Computed values

Formula, Symmetry, System, Method, Remark, Result, measured
InGa3AlP5, R3m, -, GFN1-xTB (tight binding), -, polycrystalline shear modulus in the Voigt-Reuss-Hill approximation 35.91 GPa; Hill Young's modulus EH 92.14 GPa; Poisson's ratio (Voigt–Reuss–Hill average) 0.283; Vickers hardness (empirical model) 5.422 GPa; vL (polycrystal) 5.674 km s⁻¹; transverse elastic wave velocity in the polycrystal 3.122 km s⁻¹, -
Mg4H7F, Amm2, -, PET-MAD-S 1.6 (machine-learned potential), -, polycrystalline shear modulus in the Voigt-Reuss-Hill approximation 31.08 GPa; Hill Young's modulus EH 79.03 GPa; Poisson's ratio (Voigt–Reuss–Hill average) 0.272; vL (polycrystal) 7.679 km s⁻¹; transverse elastic wave velocity in the polycrystal 4.301 km s⁻¹; elastic Debye temperature θD 658.2 K, -
CrTiVN3, P3m1, -, PET-OMat-S (machine-learned potential), -, polycrystalline shear modulus in the Voigt-Reuss-Hill approximation 131.4 GPa; Hill Young's modulus EH 335.1 GPa; C11 422.1 GPa; C12 166.9 GPa; C13 174.2 GPa; C33 361.1 GPa, -
Sc2TaNbO8, C2, -, MACE-MPA-0 (machine-learned potential), -, polycrystalline shear modulus in the Voigt-Reuss-Hill approximation 44.20 GPa; Hill Young's modulus EH 120.4 GPa; Poisson's ratio (Voigt–Reuss–Hill average) 0.362; vL (polycrystal) 5.851 km s⁻¹; transverse elastic wave velocity in the polycrystal 2.723 km s⁻¹; elastic Debye temperature θD 405.4 K, -
Co3Fe, Pm-3m, -, PET-OMat-S (machine-learned potential), -, polycrystalline shear modulus in the Voigt-Reuss-Hill approximation 76.09 GPa; Hill Young's modulus EH 200.4 GPa; C11 234.8 GPa; C12 156.7 GPa; C44 118.7 GPa; Poisson's ratio (Voigt–Reuss–Hill average) 0.317, -
BaAl2RuO6, P2_1/m, -, MACE-MPA-0 (machine-learned potential), -, polycrystalline shear modulus in the Voigt-Reuss-Hill approximation 25.89 GPa; Hill Young's modulus EH 66.10 GPa, -
InAlSe3, R-3, -, PET-OMAD-S (machine-learned potential), -, polycrystalline shear modulus in the Voigt-Reuss-Hill approximation 25.57 GPa; Hill Young's modulus EH 68.48 GPa; C11 118.1 GPa; C12 56.05 GPa; C13 45.06 GPa; C33 110.8 GPa, -
Ru11Rh, Pmm2, -, SevenNet-l3i5 (machine-learned potential), -, polycrystalline shear modulus in the Voigt-Reuss-Hill approximation 81.03 GPa; Hill Young's modulus EH 223.1 GPa; Poisson's ratio (Voigt–Reuss–Hill average) 0.377; vL (polycrystal) 5.826 km s⁻¹; transverse elastic wave velocity in the polycrystal 2.592 km s⁻¹; elastic Debye temperature θD 361.8 K, -
MgZnGeO4, I2_12_12_1, -, MACE-MPA-0 (machine-learned potential), -, polycrystalline shear modulus in the Voigt-Reuss-Hill approximation 37.40 GPa; Hill Young's modulus EH 100.2 GPa; Poisson's ratio (Voigt–Reuss–Hill average) 0.340; vL (polycrystal) 6.024 km s⁻¹; transverse elastic wave velocity in the polycrystal 2.966 km s⁻¹; elastic Debye temperature θD 425.8 K, -
CsKCl2, R-3m, at 2 GPa, DFT (PBE), -, polycrystalline shear modulus in the Voigt-Reuss-Hill approximation 8.92 GPa; Hill Young's modulus EH 23.67 GPa; C11 33.68 GPa; C12 13.91 GPa; C13 20.09 GPa, -
ZnO, -, -, revPBE+D3(BJ), -, polycrystalline shear modulus in the Voigt-Reuss-Hill approximation 36.44 GPa; Hill Young's modulus EH 100.1 GPa; C11 183.7 GPa; C12 113.9 GPa; C13 98.44 GPa, "shear modulus = 45 GPa (hexagonal, 293 K, polycrystal average from single-crystal data), Young's modulus = 124 GPa (298 K), C11 = 209.7 GPa (single crystal, 300 K), C12 = 117.7 GPa (300 K), C13 = 105.1 GPa (single crystal, 300 K)"
Y4As2Se3, P-6m2, -, DFT (r2SCAN), -, polycrystalline shear modulus in the Voigt-Reuss-Hill approximation 24.95 GPa; Hill Young's modulus EH 65.78 GPa; C11 106.2 GPa; C12 55.79 GPa; C13 26.96 GPa; C33 112.4 GPa, -
RuPb2TaO6, Fm-3m, -, SevenNet-l3i5 (machine-learned potential), -, polycrystalline shear modulus in the Voigt-Reuss-Hill approximation 70.33 GPa; Hill Young's modulus EH 186.3 GPa; C11 323.1 GPa; C12 104.3 GPa; C44 51.91 GPa, -
Al2PAs, P-4m2, -, DFT (LDA), -, polycrystalline shear modulus in the Voigt-Reuss-Hill approximation 44.18 GPa; Hill Young's modulus EH 112.5 GPa; C11 151.1 GPa; C12 35.21 GPa; C13 62.86 GPa, -
Ga3P2As, P3m1, -, DFT (LDA), -, polycrystalline shear modulus in the Voigt-Reuss-Hill approximation 52.29 GPa; Hill Young's modulus EH 130.1 GPa; C11 163.2 GPa; C12 50.08 GPa; C13 40.16 GPa, -
SnGeC6, P-42m, -, PET-OMat-S (machine-learned potential), -, polycrystalline shear modulus in the Voigt-Reuss-Hill approximation 138.3 GPa; Hill Young's modulus EH 342.3 GPa; C11 321.7 GPa; C12 139.5 GPa; C13 143.9 GPa; C33 490.7 GPa, -
KF, Fm-3m, -, MACE-MPA-0+D3(BJ) (machine-learned potential), -, polycrystalline shear modulus in the Voigt-Reuss-Hill approximation 18.46 GPa; Hill Young's modulus EH 46.21 GPa; C11 69.87 GPa; C12 11.59 GPa; C44 13.48 GPa; Poisson's ratio (Voigt–Reuss–Hill average) 0.252, "shear modulus = 16.7 GPa (rock salt, 295 K, Hill average of single-crystal constants, ultrasonic pulse), Young's modulus = 41 GPa, C11 = 65.6 GPa (single crystal, 300 K), C12 = 14.9 GPa (rock salt, single crystal), C44 = 12.3 GPa (rocksalt, low-temperature limit), Poisson's ratio = 0.275 (isotropic average of measured elastic constants)"
Ga2AlAs3, I-4m2, -, PET-MAD-S 1.6 (machine-learned potential), -, polycrystalline shear modulus in the Voigt-Reuss-Hill approximation 40.09 GPa; Hill Young's modulus EH 99.85 GPa; C11 126.2 GPa; C12 22.61 GPa; C13 47.26 GPa; C33 101.6 GPa, -
Al4PAs2Sb, P3m1, -, DFT (r2SCAN), -, polycrystalline shear modulus in the Voigt-Reuss-Hill approximation 40.99 GPa; Hill Young's modulus EH 103.4 GPa; C11 131.4 GPa; C12 48.12 GPa; C13 33.65 GPa, -
SiGe, Cm, -, DFT (PBEsol), -, polycrystalline shear modulus in the Voigt-Reuss-Hill approximation 55.73 GPa; Hill Young's modulus EH 136.2 GPa; Poisson's ratio (Voigt–Reuss–Hill average) 0.222; Vickers hardness (empirical model) 8.415 GPa; vL (polycrystal) 6.327 km s⁻¹, -
Fe6CuSn4, R-3m, -, PET-OMat-S (machine-learned potential), -, polycrystalline shear modulus in the Voigt-Reuss-Hill approximation 20.43 GPa; Hill Young's modulus EH 57.01 GPa; C11 123.2 GPa; C12 72.41 GPa; C13 60.56 GPa; C33 194.2 GPa, -
LuGaAl2O6, R3, -, MACE-MPA-0 (machine-learned potential), -, polycrystalline shear modulus in the Voigt-Reuss-Hill approximation 92.88 GPa; Hill Young's modulus EH 238.2 GPa; C11 356.3 GPa; C12 161.2 GPa; C13 95.78 GPa; C33 261.9 GPa, -
HfSn2GeO8, Pm, -, SevenNet-l3i5 (machine-learned potential), -, polycrystalline shear modulus in the Voigt-Reuss-Hill approximation 42.68 GPa; Hill Young's modulus EH 117.2 GPa; Poisson's ratio (Voigt–Reuss–Hill average) 0.372; vL (polycrystal) 5.749 km s⁻¹; transverse elastic wave velocity in the polycrystal 2.593 km s⁻¹; elastic Debye temperature θD 366.2 K, -
HfZr3S8, P-42m, -, SevenNet-0 (machine-learned potential), doubtful: the cell is unstable against strain in DFT, polycrystalline shear modulus in the Voigt-Reuss-Hill approximation 18.76 GPa; Hill Young's modulus EH 53.51 GPa; Poisson's ratio (Voigt–Reuss–Hill average) 0.426; vL (polycrystal) 5.537 km s⁻¹; transverse elastic wave velocity in the polycrystal 1.987 km s⁻¹; elastic Debye temperature θD 245.0 K, -